Crystal, Symmetry, System, Functional, Remark, Result, measured
Ni2CdZnSe4, I-42m, -, PET-OMat-S (machine-learned potential), -, energy of formation -0.33 eV per atom, -
Ti2FeIr2CuGa2, "P-4m2, tetragonal", (001) in-plane biaxial strain of -1%, r2SCAN, doubtful, "energy relative to the unstrained cell 2.553 meV/atom; mean in-plane stress, positive in tension -2.877 GPa", -
Ta2NbC3, "Cmmm, orthorhombic", -, r2SCAN, -, density of states within about 0.4 eV of the Fermi level 0.302 states/eV per atom; energy relative to the Cmcm order 0.326 meV/atom, -
C6H9N5Pd, P-1, at 4 GPa, r2SCAN+D3(BJ), doubtful, mean electron mass 4.05 electron masses, -
ZnS2C2O6F6, "R-3, rhombohedral", -, r2SCAN+D3(BJ), -, theoretical smallest direct gap 6.920 eV, -
Ba3CaLa2N4, "Pm, monoclinic", under 3 GPa pressure, PBEsol, -, density of states within about 0.2 eV of the Fermi level 0.335 states/eV per atom, -
LaTiNO2, "I212121, orthorhombic", "+3% biaxial strain parallel to (001), zero out-of-plane strain", PET-MAD-S 1.6 (machine-learned potential), -, "energy relative to the unstrained cell 27.60 meV/atom; mean in-plane stress, positive in tension 11.22 GPa", -
Co2B3, "P63/mmc, hexagonal", -, PBEsol+DMFT, -, theoretical band gap 0.00 eV, -
NiPtRu6, "P4/nmm, tetragonal", -, SevenNet-0 (machine-learned potential), -, lowest optical phonon at the zone centre (negative if imaginary) -120.3 cm⁻¹, -
GdAgOS, "P4/nmm, tetragonal", cell parameters taken from GdAgOSe, HSE06, -, theoretical band gap 1.99 eV, -
Mg3Cd2ZnSe6, "P3m1, trigonal", -, PBEsol0, -, theoretical smallest direct gap 2.717 eV, -
Gd2Mn2O7, "C2/m, monoclinic", "ε_[100] = -3.6%, uniaxial", MS-B86bl, -, net moment 1.82 μB per atom, -
V2WN3, "P3, trigonal", (0001) in-plane biaxial strain of +1%, LDA, -, density of states within about 0.4 eV of the Fermi level 0.636 states/eV per atom, -
MoO2, "Pa-3, cubic", cell parameters taken from RuO2, HSE06, -, net moment 0.67 μB per atom, -
Sc3InO, Pm-3m, -, r2SCAN, -, lattice constant a 4.443 Å; density 5.029 g/cm³; mean distance to the nearest neighbour 2.406 Å, -
Ti3Nb3Au2, "R32, rhombohedral", -, LDA, doubtful: it includes the strain energy of another functional's geometry, energy of formation -0.31 eV per atom, -
Cu4Zn3, Immm, at 5 GPa, r2SCAN, -, volume 11.9 Å³ per atom, -
Ga5ScN6, "Pmm2, orthorhombic", -, LDA, -, theoretical smallest direct gap 2.078 eV, -
SrHg2InBi, "C2/m, monoclinic", -, r2SCAN, doubtful, density of states within about 0.2 eV of the Fermi level 0.195 states/eV per atom, -
C18H19I2FeN6O3S2, "Cc, monoclinic", -, LDA+U, -, net moment 0.10 μB per atom, -
SnPt2Se6, "C2/m, monoclinic", "ε_[010] = -1%, uniaxial", r2SCAN+D3(BJ), -, "hole mass (harmonic mean over directions) 0.489 m_e; energy relative to the unstrained cell 0.939 meV/atom; uniaxial stress, positive in tension -1.284 GPa", -
Mn3Si, "Pm-3n, cubic", under 8 GPa pressure, SevenNet-0 (machine-learned potential), -, volume 10.7 Å³ per atom, Mn3Si (Fm-3m) at ambient pressure: volume 11.71 Å³/atom (diffraction)
CrHfF6, I4/mmm, -, HSE06, -, net moment 0.50 μB per atom, -
MnPdN2, "I-42d, tetragonal", "ε_[100] = -2.4%, uniaxial", PBEsol, -, "density of states within about 0.2 eV of the Fermi level 0.715 states/eV per atom; energy relative to the unstrained cell 1.188 meV/atom; uniaxial stress, positive in tension -1.845 GPa", -